compound, space group, case, method, remark, result, measured
Al3N8V3, P-6, -, PET-OMat-S (machine-learned potential), -, formation energy per atom -0.91 eV per atom, -
rock-salt hafnium nitride, Fm-3m, -, AM05, -, atomic volume 11.3 A^3/atom, volume 11.53 Å³/atom (diffraction)
ordered Ba0.5Sr0.5HfO3, P4/mmm, -, DFT (PBE), -, atomic volume 14.6 A^3/atom, -
MoSe4Zr, P-6m2, +1% biaxial strain parallel to (0001), GFN1-xTB (tight binding), doubtful: it relaxed to a cell whose proportions differ from the given one's by over 8%, "elastic strain energy 2.031 meV atom⁻¹; average in-plane normal stress (+ tensile, − compressive) 1.472 GPa", -
PbLaAlO4, I4mm, -, DFT (PBEsol), -, bulk modulus K 157 GPa, -
α-germanium nitride, -, -, SevenNet-l3i5 (machine-learned potential), without LO-TO splitting, ω_max(Γ) 841 cm^-1, "Ge3N4 (Fd-3m): highest zone-centre phonon 856 cm⁻¹ (powder, Raman spectroscopy)"
MgPb2Se2Te, Imm2, -, DFT (PBEsol), -, direction-averaged hole mass m_h (harmonic mean) 0.177 m₀, -
cubic potassium manganese fluoride, -, -, WC, -, net magnetic moment μ 0.00 μB per atom, -
SSe2Zn3, P-3m1, P = 3 GPa, DFT (PBE), -, calculated band gap 0.00 eV, -
zinc-blende ZnS, -, -, DFT-LDA, doubtful: it includes the strain energy of another functional's geometry, formation energy per atom -0.91 eV per atom, "formation enthalpy -205.98 kJ/mol (sphalerite, 298.15 K)"
CaCuP, P63/mmc, -, PET-OMat-S (machine-learned potential), -, atomic volume 18.5 A^3/atom, -
iron(III) niobate, F222, -, DFT (PBEsol), -, maximum atom-resolved spin moment 3.671 μB, -
double perovskite Ba2FeO6W, Fm-3m, +2% biaxial strain parallel to (001), DFT (PBEsol), -, net magnetic moment μ 0.40 μB per atom, -
As4Br3P3, -, sheet, HSE06@PBE, doubtful, E_vac − E_CBM 4.26 eV, -
orthorhombic barium iodide, -, -, DFT (PBE), -, unit cell dimension a 8.969 Å; b 5.428 Å; lattice constant c 10.84 Å; calculated density 4.924 g/cc; mean nearest-neighbor separation 3.543 Å, "a = 8.922, b = 5.304, c = 10.695 Å (diffraction, on the paper's own axes), density 5.15 g/cm³ (printed as specific gravity)"
ordered GaP0.75As0.25, I-42m, -, DFT-LDA, -, v_t (polycrystal) 3.430 km/s; Debye temperature Θ_D from the average sound velocity 415.1 K, -
cubic bismuth stannate, -, -2% uniaxial strain parallel to [001], DFT (PBE), -, calculated density 8.276 g/cc; mean nearest-neighbor separation 2.152 Å; shortest Bi–neighbor distance in the first coordination shell 2.321 Å; distance from bismuth to the furthest atom in its first coordination sphere 2.618 Å; mean lateral strain ε_lat 0.590 %, -
ordered Hf1.5Ti0.5AlC, P-3m1, -, rSCAN, -, calculated band gap 0.00 eV, -
rock-salt BaSe, Fm-3m, at 1 GPa, vdW-DF2, -, direction-averaged hole mass m_h (harmonic mean) 0.496 m₀, -
rock-salt LiCl, Fm-3m, -1% biaxial strain in the (001) plane, r2SCAN meta-GGA, without LO-TO splitting, ω_max(Γ) 216 cm^-1, "LiCl (Fm-3m): highest zone-centre phonon 201 cm⁻¹ (film, far-infrared transmission)"
ordered Hf0.5Zr0.5NbO4, Pm, +1.5% uniaxial strain parallel to [001], DFT (PBEsol), -, atomic volume 11.0 A^3/atom, -
ordered AlSe0.5S0.5, P-3m1, -, HSE06@PBE, -, calculated band gap 1.96 eV, -
hcp cobalt, -, -, DFT (PBEsol), -, net magnetic moment μ 1.58 μB per atom, saturation moment per atom 1.72 μB (from saturation magnetisation)
MgHgZn2S4, P3m1, -, DFT (PBEsol), -, calculated band gap 0.85 eV, -